{"compound": "NdGaSb2", "space_group": "I-42d", "method": "r²SCAN+rVV10", "modulus of rigidity (G) [GPa]": 38, "Young's modulus E [GPa]": 97}
{"compound": "Cd2Zn2Te3Se", "space_group": "C2", "system": "B_i", "method": "r²SCAN+rVV10", "binding energy Eb of one inserted B atom [eV]": -3.75, "ΔV_rel(B_i) [Å3]": 19.7, "M_tot(host cell + one B atom) − M_tot(host cell) [μB]": 1}
{"compound": "Au6InAl2", "space_group": "C2/c", "system": "(11-1) facet", "method": "r²SCAN+rVV10", "surface energy [J m-2]": 1.1}
{"compound": "1T-PtTe2", "method": "vdW-DF3-opt2", "atomic volume [Å3/atom]": 25, "experiment": "volume = 24.43 Å³/atom (diffraction)"}
{"compound": "ilmenite-type MnSnO3", "space_group": "R-3", "system": "neutral V_O, oxygen chemical potential at its upper limit", "method": "r²SCAN+U", "formation energy E_f [eV]": 4.4}
{"compound": "Cu2P7", "space_group": "C2/m", "method": "r²SCAN", "E_f [eV per atom]": -0.2}
{"compound": "Cu9Au5", "space_group": "C2/m", "system": "(100) surface", "method": "r²SCAN", "surface energy [J m-2]": 1.3}
{"compound": "Rb2InGe4As7", "space_group": "Cm", "method": "DD-RSH-CAM with spin-orbit coupling", "theoretical band gap [eV]": 1.0}
{"compound": "Y2In", "space_group": "Pnma", "system": "(102) surface", "method": "r²SCAN", "surface energy [J m-2]": 1.1}
{"compound": "Mn4RuGe3", "space_group": "P-31m", "method": "r²SCAN", "K0 [GPa]": 120}
{"compound": "HfCoZn", "space_group": "Cmcm", "method": "r²SCAN", "density [g/cm3]": 11.32, "energy above the lowest-energy combination of other phases [meV atom⁻¹]": -7, "cohesive energy (E_coh) [eV per atom]": 4.49, "N(EF) [per eV per atom]": 0.46}
{"compound": "Ag2ZnGeTe2Se2", "space_group": "P1", "method": "the study of doping limits (r²SCAN+rVV10, against HSE06's band edges)", "n-type doping limit below the conduction band minimum [eV]": 0.49, "p-type doping limit relative to the valence band maximum [eV]": 0.06}
{"compound": "triclinic Ag2Mo2O7", "method": "r²SCAN", "E_f [eV per atom]": -1.6}
{"compound": "Dy30O43(SO2)", "space_group": "P-1", "system": "no spin", "method": "r²SCAN", "remark": "4f levels left out", "theoretical band gap [eV]": 3.4}
{"compound": "Zn3BeTe4", "space_group": "I-42m", "method": "HSE06", "theoretical band gap [eV]": 2.8}
{"compound": "A-type La2O3", "method": "r²SCAN", "atomic volume [Å3/atom]": 16, "experiment": "La2O3 (Ia-3): volume = 18.62 Å³/atom (diffraction)"}